According to DFT-LDA, LiCu3 (No. 221) has an average volume per atom of 10.7 A^3/atom.
According to r2SCAN meta-GGA, Ba2HFI2 (No. 115) (1 + 1 superlattice) has an average volume per atom of 29.1 A^3/atom.
At the HSE06 hybrid DFT level, Pb2MgCaP4 (No. 82) (3 + 3 superlattice) shows an average volume per atom of 28.5 A^3/atom.
At the MACE-MPA-0 (machine-learned potential) level, PdNiIn2Bi (P3m1) shows an average volume per atom of 21.0 A^3/atom.
At the DFT (PBEsol) level, Sr3Pb3N2Bi2 (No. 164) (2 + 2 superlattice) shows an average volume per atom of 27.0 A^3/atom.
According to PET-MAD-S 1.6 (machine-learned potential), Mg2Ca6CN (No. 123) (1 + 1 superlattice) has an average volume per atom of 26.2 A^3/atom.
At the r2SCAN meta-GGA level, AlWNbTa (No. 99) (3 + 3 superlattice) shows an average volume per atom of 16.8 A^3/atom.
At the r2SCAN meta-GGA level, GaAl2InAs2Sb2 (No. 1) shows an average volume per atom of 27.2 A^3/atom.
At the DFT (PBEsol) level, Ni2Co2Fe (No. 85) (2 + 2 superlattice) shows an average volume per atom of 10.5 A^3/atom.
At the HSE06 hybrid DFT level, Hf2TeSe (No. 26) shows an average volume per atom of 21.9 A^3/atom.
According to MACE-MPA-0 (machine-learned potential), Al2Pd (No. 225) has an average volume per atom of 17.3 A^3/atom.
According to optB86b-vdW, InMn3Cr2 (No. 123) has an average volume per atom of 12.3 A^3/atom.
At the r2SCAN meta-GGA level, Zn2Mg2S2SeTe (No. 6) (2 + 2 superlattice) shows an average volume per atom of 24.1 A^3/atom.
According to SevenNet-l3i5 (machine-learned potential), TiN (P-62m) has an average volume per atom of 10.6 A^3/atom. Measurements on TiN (Fm-3m) find a volume of 9.49 Å³/atom (diffraction).
According to SevenNet-l3i5 (machine-learned potential), ZnMn4Hf (No. 216) has an average volume per atom of 13.0 A^3/atom.
At the r2SCAN meta-GGA level, Sn4SSeTe2 (No. 166) shows an average volume per atom of 28.9 A^3/atom.
At the DFT (PBEsol) level, Ga4Se3STe2 (No. 8) shows an average volume per atom of 27.4 A^3/atom.
According to MACE-MPA-0 (machine-learned potential), Pd3Nb (No. 59) has an average volume per atom of 15.7 A^3/atom. When Pd3Nb (I4/mmm) is measured, the volume is 15.01 Å³/atom (diffraction).
At the DFT (PBEsol) level, Ba2Mg4Au2ZnCd (P4mm) (1 + 1 superlattice) shows an average volume per atom of 25.5 A^3/atom.
According to r2SCAN meta-GGA, ZnGePSb (Cc) has an average volume per atom of 23.8 A^3/atom.
According to SevenNet-l3i5 (machine-learned potential), SnAu2Ag2GeO4 (No. 5) (1 + 1 superlattice) has an average volume per atom of 16.6 A^3/atom.
According to SevenNet-0 (machine-learned potential), CdAg2AuSc4 (No. 166) has an average volume per atom of 20.8 A^3/atom.
According to DFT-LDA, L10 FeNi has an average volume per atom of 10.3 A^3/atom. In experiments on FeNi (P4/mmm), the volume is 11.49 Å³/atom (diffraction).
At the r2SCAN meta-GGA level, VTaBi2O8 (No. 13) (2 + 2 superlattice) shows an average volume per atom of 15.1 A^3/atom.
At the r2SCAN+rVV10 level, Ni2Pt4Zr3Hf3 (No. 6) (1 + 1 superlattice) shows an average volume per atom of 17.9 A^3/atom.
According to DFT (PBEsol), RhCsS2 (No. 166) has an average volume per atom of 21.5 A^3/atom.
According to PET-OMat-S (machine-learned potential), NbMnFe (Imma) has an average volume per atom of 13.1 A^3/atom.
At the TM level, RbHTe (No. 11) shows an average volume per atom of 32.8 A^3/atom.
According to DFT (PBEsol), CVMo (No. 156) (1 + 1 superlattice) has an average volume per atom of 11.5 A^3/atom.
At the DFT (PBEsol) level, Pd6CoZn (No. 187) (1 + 1 superlattice) shows an average volume per atom of 14.0 A^3/atom.
At the SevenNet-0 (machine-learned potential) level, GaFeCr2 (No. 71) shows an average volume per atom of 11.7 A^3/atom.
According to EAM (force field), Ag4Au2PtNi (No. 6) (1 + 1 superlattice) has an average volume per atom of 15.9 A^3/atom.